We ran r2SCAN+rVV10 on Co at the Pt position (Co_Pt) in ordered TiPtSi0.5Ge0.5 (P-4m2) (1 out of 8) (remark: doubtful: the moment doesn't fit the electron count, so bands are partly filled on this k-mesh) and found that its cell spin magnetic moment is 0.756 Bohr magnetons and its largest on-site spin moment is 0.102 Bohr magnetons. We ran GGA-PBEsol on the (100) surface of CdZn4Se5 (I-4m2) (4.1 Å film) and found that its electron affinity (EA) is 3.43 eV. When Ge at the Ga position (Ge_Ga) in GaAlO3 (R32) (dopant: Ge, 12.5%) is calculated with GGA-PBEsol, the length of lattice vector a is 4.915 Å, the c lattice constant is 13.27 Å, the mean distance between the dopant and its 6 nearest neighbours is 2.072 Å and the relative change in mean atomic volume is 1.182 %. We ran SCAN on a sheet of ordered GaSe0.5S0.5 (P3m1) (1-layer-thick film) (remark: doubtful) and found that its electron affinity (EA) is 3.84 eV. We ran r²SCAN on CuPt-ordered Ga0.5In0.5As (11-20) (4.2 Å thick) and found that its electron affinity (EA) is 3.52 eV. We ran revTPSS on chalcopyrite AgInTe2 (1 1 0) (9.1 Å thick) and found that its calculated band gap is 1.22 eV. In the lab, bulk AgInTe2 (I-42d) shows a band gap of 0.95 eV (photoconductivity). When ordered YGa1.5Al1.5N4 (Pm) is calculated with GGA-PBEsol, the effective mass of electrons is 0.25 m₀. We ran GGA-PBE on a neutral missing Pt atom (v_Pt) (site 3 of 4) in ordered PtSi0.25Ge0.75 (Pm) (periodic cell with 32 atoms) and found that its DOS within ~0.4 eV of EF is 0.279 states/eV per atom. When B12GeC2 (Cm) is calculated with PBE0@PBE, the calculated band gap is 3.94 eV. We ran HSE on the (001) surface of alpha-cristobalite-like CO2 (P41212) (12.7 Å film) and found that its electron affinity (EA) is 2.85 eV. When ordered Si0.5Ge0.5 (10-10) (P6_3mc) (13.6 Å thick hydrogen-passivated film) is calculated with r2SCAN+rVV10, the electron affinity (EA) is 3.67 eV. We ran GGA-PBEsol on the (0001) surface of TaGeSi (P3212) (11.1 Å film) and found that its mean nearest-neighbor separation is 2.589 Å, its height difference between the highest and lowest nuclei in the film is 9.302 Å and its shortest nearest-neighbor distance is 2.517 Å. When Ti5Nb2C3N4 (R3m) is calculated with GGA-PBE, the formation energy from the elements is -1.22 eV atom⁻¹. When diamond cubic Si (Fd-3m) is calculated with HSE06@PBE, the calculated band gap is 1.14 eV. Measurements on it find a band gap of 1.12 eV (diamond structure). We ran r²SCAN on a neutral Te antisite on the Sb site (Te_Sb) in Li3SbTe4 (P-43m) (periodic cell with 32 atoms) and found that its cell spin magnetic moment is 1 Bohr magnetons and its largest on-site spin moment is 0.126 Bohr magnetons. When ordered ZnSe0.8Te0.2 (1 0 0) (I-4m2) (8.1 Å thick) is calculated with BLYP+D3(BJ), the E_vac − E_VBM is 5.01 eV. We ran HSE03 on Lu2Si2O7 (C2/m) and found that its calculated band gap is 6.28 eV. In the lab, it shows an optical gap of 7.15 eV (10 K, exciton peak in synchrotron VUV luminescence excitation). When ordered InSb0.25As0.75 (P-43m) is calculated with optB88-vdW, the InSb–InAs mixing energy (F-43m endmembers as reference) is 16.27 meV atom⁻¹. When ordered W0.8Mo0.2 (0001) (R-3m) (13.6 Å thick) is calculated with EAM (force field), the surface formation energy is 3.34 J/m². We ran r²SCAN on Pb3SSe2 (0 1 0) (Immm) (6.0 Å thick) and found that its E_vac − E_VBM is 4.60 eV. We ran PBE+D3(BJ) on the (110) surface of 3C-SiC (F-43m) (4.6 Å film, hydrogen-capped) (remark: doubtful: it includes the strain energy of another functional's geometry) and found that its γ (relative to bulk and molecular H2) is 0.200 J/m². We ran r2SCAN+D3(BJ) on Sb at the W position (Sb_W) (next to 3 S and 3 Se) in ordered WS0.5Se1.5 (P3m1) (1 out of 8) and found that its length of lattice vector a is 3.355 Å, its c lattice constant is 12.74 Å, its mean distance between the dopant and its 6 nearest neighbours is 2.610 Å and its relative change in mean atomic volume is 4.248 %. When Ti2ZnSn (Pmmm) is calculated with r²SCAN, the volume per atom is 17.1 Å^3/atom. When Ti2NbN3 (0 0 1) (I4/mmm) (6.5 Å thick) is calculated with revPBE, the workfunction is 2.90 eV.